r²SCAN+rVV10 gives GeInSbSe (space group P3m1, trigonal) a theoretical lowest direct bandgap of 0.531 eV.
GW (G0W0@HSE06) gives ZnIn2ZrN4 (space group I-4, tetragonal) a theoretical lowest direct bandgap of 3.057 eV.
LDA predicts that B-V2O5 (space group C2/c, monoclinic) ((010) in-plane biaxial strain of +1.5%) has a theoretical lowest direct bandgap of 1.448 eV. In experiments on unstrained V2O5 (Pmmn), the smallest direct gap is 2.3 eV (powder, diffuse reflectance).
HSE06 gives CdHg4Te5 (space group I-4, tetragonal) a theoretical lowest direct bandgap of 0.221 eV. Measurements on CdHg4Te5 (alloy, F-43m) find a band gap of 0.15 eV (295 K, standard empirical value).
evGW0@r²SCAN gives HfIrBi (space group F-43m, cubic) (constrained to the HfCoBi lattice) a theoretical lowest direct bandgap of 1.038 eV.
HSE06 gives chalcopyrite MgSiN2 (space group I-42d) a theoretical lowest direct bandgap of 5.024 eV. Experiment gives MgSiN2 (Pna21) a smallest direct gap of 6.35 eV (film, optical transmittance).
HSE06+D3(BJ) gives Bi3SbSe2Te4 (space group R3m, rhombohedral) (ε_[1-100] = +0.75%, uniaxial) a theoretical lowest direct bandgap of 0.626 eV, a strain energy Es of 0.309 meV per atom and a uniaxial stress (tension positive) of 0.432 GPa.
r²SCAN gives YInCO (space group R-3m, rhombohedral) a theoretical lowest direct bandgap of 0.774 eV.
PBEsol predicts that NaAsSe3 (space group C2/m, monoclinic) has a theoretical lowest direct bandgap of 0.690 eV.
DD-PBE0 gives Cs4Pt2S2TeSe (space group Cm, monoclinic) a theoretical lowest direct bandgap of 2.578 eV.
HSE06 predicts that NaIn2I3 (space group Immm, orthorhombic) ((010) in-plane biaxial strain of -3%) has a theoretical lowest direct bandgap of 2.349 eV.
WC gives NaN3 (space group R-3m) a theoretical lowest direct bandgap of 4.267 eV.
HSE06 gives Cd2HgTe3 (space group Cmc21) a theoretical lowest direct bandgap of 1.014 eV.
r²SCAN gives Na2AgBi (space group Cmcm) a theoretical lowest direct bandgap of 0.913 eV.
GW (G0W0@HSE06) gives Li3AsSe3S (space group Cm, monoclinic) a theoretical lowest direct bandgap of 3.494 eV.
HSE06 predicts that RbZnP (space group P4/nmm, tetragonal) has a theoretical lowest direct bandgap of 0.866 eV.